## GeBiSbS4 (I-4m2), at 8 GPa
DFT-LDA results
cell volume per atom: 20.6 Å³/atom

## orthorhombic SnCdMg2S4 (No. 25)
vdW-DF results
calculated energy gap: 0.59 eV

## tetragonal NiCo2Fe3 (No. 123)
DFT (PBE) results
cell volume per atom: 11.6 Å³/atom

## monoclinic MoTiN2 (No. 12)
DFT (PBEsol) results
cell volume per atom: 9.6 Å³/atom

## cubic boron antimonide (No. 216)
rev-vdW-DF2 results
calculated energy gap: 0.77 eV

## rhombohedral GaSc3O6 (No. 146), +3% (11-20) biaxial strain, out-of-plane dimension fixed
r2SCAN meta-GGA results
remark: doubtful
m_h* (harmonic average over directions): 1.401 m_e

## hexagonal OsHfSi (No. 189), under uniaxial strain of +2.4% in the [11-20] direction
DFT (PBEsol) results
cell volume per atom: 15.6 Å³/atom

## GaB3N2As2 (Pmm2), on the lattice of GaB3N2P2
rVV10 results
remark: doubtful: the gap is so narrow that the bands may be crossed or inverted
calculated energy gap: 0.13 eV

## Li2TaOsO6 (R3), +2.4% biaxial strain in the (0001) plane
DFT (PBE) results
electronic density of states near the Fermi level (within about 0.2 eV): 0.298 states/eV per atom
spin polarization near the Fermi level: 36.56 %
largest single-site spin moment (m_max): 1.740 Bohr magnetons
elastic strain energy: 7.661 meV atom⁻¹
mean biaxial stress (tension positive): 4.940 GPa

## trigonal GeBi2Sb2Te7 (No. 164), (0001) biaxial strain, ε = +1%
vdW-DF-cx results
calculated energy gap: 0.23 eV

## tetragonal TlAg2Se2 (No. 139)
DFT (PBEsol) results
electronic density of states near the Fermi level (within about 0.2 eV): 0.665 states/eV per atom

## orthorhombic PtRuO4 (No. 65), under uniaxial strain of +0.5% in the [010] direction
SevenNet-l3i5 (machine-learned potential) results
elastic strain energy: 0.291 meV atom⁻¹
uniaxial tensile stress (negative in compression): 1.674 GPa

## trigonal SnSi2 (No. 164)
TPSS results
cell volume per atom: 24.2 Å³/atom

## YHfZr3AlN2 (P3m1)
optB88-vdW results
density of states at the Fermi level: 0.627 states/eV per atom

## trigonal TaSiC2 (No. 156), under uniaxial strain of -1.2% in the [0001] direction
DFT (PBEsol) results
average Poisson strain: 0.339 %

## ZrSnS4, sheet
DFT (PBEsol) results
lowest optical-branch frequency at the BZ center (negative for an imaginary mode): 27.93 cm⁻¹

## HfZrO4 (P21/c)
DFT (PBE) results
E_f: -3.48 eV atom⁻¹

## TaW2Mo2 (C2/m), +1.6% biaxial strain in the (001) plane
PET-OMat-S (machine-learned potential) results
elastic strain energy: 9.576 meV atom⁻¹
mean biaxial stress (tension positive): 5.906 GPa

## Zr5TiN6 (C2/m)
DFT-LDA results
calculated energy gap: 0.00 eV

## orthorhombic Al4PSb3 (No. 25), (001) biaxial strain, ε = +2%
DFT (PBE) results
cell volume per atom: 28.2 Å³/atom

## monoclinic SiSn (No. 8), (100) biaxial strain, ε = +2%
PET-OMAD-S (machine-learned potential) results
cell volume per atom: 27.4 Å³/atom

## rhombohedral SbBiSe2Te (No. 160)
DFT-LDA results
lowest optical-branch frequency at the BZ center (negative for an imaginary mode): 50.52 cm⁻¹

## rhombohedral AlFe8Zr3 (No. 160)
DFT (PBE) results
E_f: -0.30 eV atom⁻¹

## In2GaAs3 (Imm2)
DFT (PBE) results
remark: without LO-TO splitting
highest phonon wavenumber at q = 0 (without LO–TO splitting): 235 cm⁻¹

## α-quartz silicon dioxide (No. 154)
DFT-LDA results
cell volume per atom: 12.3 Å³/atom
observed: volume = 12.56 Å³/atom (diffraction)

## sphalerite (zinc sulphide), +1.6% strain along [001], no Poisson relaxation
DFT (PBEsol) results
calculated minimum direct band gap: 1.998 eV
observed: unstrained ZnS (sphalerite, F-43m): band gap = 3.6 eV (at Γ)

## trigonal ZnCdO2 (No. 156), (0001) biaxial strain, ε = +2.25%
HSE06 hybrid DFT results
calculated energy gap: 1.48 eV

## rhombohedral Mn3Mg2LiO8 (No. 160)
LAK results
electronic density of states near the Fermi level (within about 0.4 eV): 0.239 states/eV per atom
spin polarization near the Fermi level: -41.56 %
largest single-site spin moment (m_max): 2.603 Bohr magnetons

## Co2NiSi6 (Cmcm)
DFT (PBEsol) results
electronic density of states near the Fermi level (within about 0.4 eV): 0.258 states/eV per atom
E − E(I4/mmm ordering): -3.252 meV atom⁻¹

## Ge3Si (P3m1), -1.5% uniaxial strain along [0001]
DFT (PBE) results
remark: without LO-TO splitting
highest phonon wavenumber at q = 0 (without LO–TO splitting): 391 cm⁻¹

## trigonal SnPBr (No. 156), at 2 GPa
r²SCAN+rVV10 results
lowest optical-branch frequency at the BZ center (negative for an imaginary mode): 38.55 cm⁻¹

## orthorhombic Sn3HfO8 (No. 47), sheared by +2.25% between the [100] and [001] axes
PET-MAD-S 1.6 (machine-learned potential) results
elastic strain energy: 1.776 meV atom⁻¹
shearing stress (τ): 2.127 GPa